Simulation summary

ordered Zn₀.₅Cd₀.₅HOCl (P3m1)
functional: DFT-r2SCAN
mean atomic volume: 14.0 A^3/atom

ordered Sn₀.₅Ge₀.₅O (P4mm), -4.5% biaxial strain parallel to (001)
functional: DFT (LDA)
mean atomic volume: 13.8 A^3/atom

C (Fd-3m), +2.4% uniaxial strain along [111]
functional: r2SCAN+D4
mean atomic volume: 5.7 A^3/atom
observed: unstrained C (Fd-3m): volume 5.67 Å³/atom (293 K, diffraction)

ScPt₂Sn (P6₃/mmc)
functional: PET-OMat-S (machine-learned potential)
mean atomic volume: 19.1 A^3/atom
observed: ScPt2Sn (Fm-3m): volume 17.28 Å³/atom (diffraction)

Mg4GeS5 (I4)
functional: HISS
mean atomic volume: 18.1 A^3/atom

Ge5Si2C (Cmm2), at 16 GPa
functional: AM05
mean atomic volume: 16.6 A^3/atom

ordered HfTiGe₀.₅Si₀.₅ (P4mm)
functional: DFT-r2SCAN
mean atomic volume: 17.4 A^3/atom

MgHg₂Zn₃Se₆ (P3m1)
functional: PET-OMAD-S+D3(BJ) (machine-learned potential)
mean atomic volume: 24.2 A^3/atom

L12 Pt3Ag (Pm-3m), -1% uniaxial strain along [110]
functional: optB86b-vdW
mean atomic volume: 15.6 A^3/atom
observed: unstrained Pt3Ag (Pm-3m): volume 14.83 Å³/atom (diffraction)

ordered HfAuIn₀.₂₅Ga₀.₇₅ (P-43m)
functional: PET-OMAD-S (machine-learned potential)
mean atomic volume: 20.3 A^3/atom

MgSc₂Hf (P4/mmm)
functional: r2SCAN+SOC
mean atomic volume: 23.4 A^3/atom

NbAg₄ (I4/m)
functional: DFT-HSE06
mean atomic volume: 17.4 A^3/atom

InGa6N7 (R3m)
functional: PET-OMAD-S (machine-learned potential)
mean atomic volume: 11.9 A^3/atom

Ga2FeAsS3 (Cm)
functional: DFT-r2SCAN
remark: not the ground state
mean atomic volume: 22.7 A^3/atom

HfZr2NiRu2 (I4mm)
functional: DFT-PBEsol
mean atomic volume: 16.5 A^3/atom

Ir2PtNi (I-4m2), +0.75% biaxial strain in the (001) plane
functional: PET-OMat-S (machine-learned potential)
mean atomic volume: 14.0 A^3/atom

Mg2Ge2PSb3 (C2)
functional: DFT-PBEsol
mean atomic volume: 28.4 A^3/atom

Ag₂TlGaO₄ (P-3m1)
functional: DFT-HSE06
mean atomic volume: 14.0 A^3/atom

BaCdOPo (P6₃mc), +1.5% biaxial strain parallel to (10-10)
functional: vdW-DF2
mean atomic volume: 33.2 A^3/atom

AgNb₃O₈ (C2/c)
functional: DFT-r2SCAN
mean atomic volume: 12.6 A^3/atom
observed: AgNb3O8 (Ibam): volume 11.16 Å³/atom (diffraction)

Na₂BeGeSe₃S (P1), +0.75% biaxial strain parallel to (001)
functional: DFT-r2SCAN
mean atomic volume: 23.5 A^3/atom

PtCuAl₆ (P4/mmm)
functional: PET-MAD-S 1.6 (machine-learned potential)
mean atomic volume: 14.5 A^3/atom

ordered CuIn₀.₅Ga₀.₅SeS (Fmm2)
functional: DFT-HSE06
mean atomic volume: 21.7 A^3/atom

Ti₃Mo (Cmmm)
functional: DFT-PBEsol
mean atomic volume: 15.9 A^3/atom